We ran HSE06@PBE on anatase-type zirconium(IV) oxide (0 0 1) (13.5-Å-thick slab) and found that its VBM depth below vacuum is 7.14 eV.
We ran LDA on a 2D sheet of NiBr₂ (nickelous bromide) in R3̄m, No. 166 (2 ML) and found that its VBM depth below vacuum is 5.96 eV.
When the (110) surface of AlSb in F-43m (19.6 Å film) is calculated with HSE06@PBE, the VBM depth below vacuum is 5.13 eV. When it is measured, the ionisation energy is 5.15 eV (single crystal, (110) face, photoelectric threshold).
We ran WC on CaC2-type barium dioxide (1 1 0) (16.0-Å-thick slab) and found that its VBM depth below vacuum is 3.18 eV.
We ran PBE+D3(BJ) on Mg₄PBr₅ (101̄0) in P6̄2m, No. 189 (20.4-Å-thick slab) and found that its VBM depth below vacuum is 5.50 eV.
We ran WC on the (11-20) surface of La2YLuO6 in P3m1 (5.7 Å film) and found that its VBM depth below vacuum is 3.71 eV.
We ran HSEsol on a sheet of TaReS4 in Pm (3 layers) (remark: doubtful) and found that its VBM depth below vacuum is 5.74 eV.
When a 2D sheet of BiTeI (bismuth tellurium iodide) in P3m1, No. 156 (3 ML) is calculated with HSE06@PBE (remark: doubtful), the VBM depth below vacuum is 6.14 eV.
We ran PBEsol on a (0 1 0) slab of InI (indium monoiodide) in Cmcm, No. 63 (12.5-Å-thick slab) and found that its VBM depth below vacuum is 4.56 eV.
We ran LDA on a 2D sheet of W₄SeS₇ in R3m, No. 160 (thickness 1 layer) (remark: doubtful) and found that its VBM depth below vacuum is 5.96 eV.
When rock-salt silver monochloride (0 0 1) (10.9-Å-thick slab) is calculated with HSE06@PBE, the VBM depth below vacuum is 6.72 eV. Measurements on AgCl (Fm-3m) find an ionisation energy of 7.55 eV (UPS).
We ran rev-vdW-DF2 on a 2D sheet of SnGeSb₄Te₈ in P2/m, No. 10 (2 ML) and found that its VBM depth below vacuum is 4.85 eV.
When the (001) surface of stishovite (SiO2) in P42/mnm (12.1 Å film) is calculated with LDA, the VBM depth below vacuum is 6.92 eV. In the lab, SiO2 (amorphous) shows an ionisation energy of 9.4 eV.
We ran PBE on a (0 0 1) slab of LaNbO₄ (lanthanum orthoniobate) in I4₁/a, No. 88 (5.9-Å-thick slab) and found that its VBM depth below vacuum is 6.82 eV.
We ran PBE on In₃Al₂PAs₄ (0 1 0) in Cm, No. 8 (6.3-Å-thick slab) and found that its VBM depth below vacuum is 5.18 eV.
When the (11-20) surface of GaAlNP in P3m1 (5.3 Å film) is calculated with WC, the VBM depth below vacuum is 5.39 eV.
When GaAl₄As₅ (1 0 0) in Imm2, No. 44 (4.0-Å-thick slab) is calculated with PBEsol, the VBM depth below vacuum is 5.58 eV.
We ran rev-vdW-DF2 on a (112̄0)-oriented film of AlBN₂ (~7 Å thick, outermost N replaced by Sb) and found that its VBM depth below vacuum is 4.98 eV.
We ran r2SCAN+D3(BJ) on B1 cadmium monoxide (0 0 1) (14.1-Å-thick slab) and found that its VBM depth below vacuum is 4.97 eV.
We ran r2SCAN on a 2D sheet of InSb₃Te₆ (remark: doubtful) and found that its VBM depth below vacuum is 4.95 eV.
We ran vdW-DF2 on a sheet of β-GaS in P63/mmc (1 layer) and found that its VBM depth below vacuum is 6.48 eV. In experiments on GaS (P63/mmc), the ionisation energy is 6.5 eV (ultraviolet photoemission in ultrahigh vacuum).
We ran r2SCAN+rVV10 on a 2D sheet of In₃Al₃Se₄Te₂ (remark: doubtful) and found that its VBM depth below vacuum is 5.54 eV.
When a sheet of Mo2S3Se in Cm (2 layers) is calculated with LDA (remark: doubtful), the VBM depth below vacuum is 5.96 eV.
We ran r2SCAN on a (0 1 0) slab of LaSbO₄ (lanthanum orthoantimonate) in Pbcn, No. 60 (6.5-Å-thick slab) and found that its VBM depth below vacuum is 5.59 eV.